Computed values

crystal & symmetry & system & functional & remark & result & measured \\
\hline
monoclinic Zn3Mg4O7 & C2/m & C2/m ordering, 52% unlike pairs & HSE06@PBE & - & calculated smallest direct gap 4.210 eV & - \\
orthorhombic Co2RbF7 & Cmmm & - & r2SCAN meta-GGA & - & magnetization M 0.00 μB/atom & - \\
Ba2ZrPbO6 & Fm-3m & at 5 GPa & DFT (PBEsol) & - & calculated smallest direct gap 2.463 eV & - \\
trigonal Cd3HgS2Se2 & P3m1 & - & DFT (PBEsol) & - & shear modulus (VRH average) 15.84 GPa; aggregate Young's modulus Y (VRH) 43.44 GPa; elastic stiffness constant C11 79.02 GPa; elastic stiffness constant C12 48.32 GPa; elastic stiffness constant C13 40.24 GPa; elastic stiffness constant C33 89.45 GPa & - \\
MgHgZn2Te4 & P-4m2 & -0.75% uniaxial strain along [100] & PET-OMat-S (machine-learned potential) & without LO-TO splitting & top zone-centre optical mode 272 cm^-1 & - \\
cubic PtPd3 & Pm-3m & in the unit cell of Fe3Pt & r2SCAN meta-GGA & - & electronic DOS in a window of about ±0.2 eV centered on the Fermi energy 1.524 states/eV per atom; Fermi-surface average of vF 3.346 10⁵ m/s & - \\
trigonal Mg3S2Se & P3m1 & - & DFT (PBEsol) & - & volume 23.7 Å^3/atom & - \\
cubic Zn3CdS4 & P-43m & - & DFT (PBEsol) & - & electron effective mass m* 0.16 m_e & - \\
chalcopyrite copper gallium diselenide & - & at p = 2 GPa & PET-OMat-S (machine-learned potential) & - & volume 21.9 Å^3/atom & CuGaSe2 (I-42d) at ambient pressure: volume 21.76 Å³/atom (293 K, diffraction) \\
monoclinic yttrium scandate (YScO3) & P2/m & +0.5% (001) biaxial strain & DFT-LDA & - & electron effective mass m* 1.34 m_e & - \\
tetragonal ZnLi3 & I4/mmm & - & DFT (PBEsol) & - & softest optical mode frequency at q = 0 (negative if unstable) 171.1 cm^-1 & - \\
tetragonal BHfN2Cl & I-4m2 & - & DFT (PBEsol) & - & ε(0) 16.6 & - \\